First-principles data

GGA-PBEsol gives Al1 Fe1 in Pm-3m, no. 221 (pressure: 5 GPa) a V/N of 11.2 Å³/atom. Experimentally, Al1 Fe1 (Pm-3m) at ambient pressure has a volume of 12.32 Å³/atom (diffraction).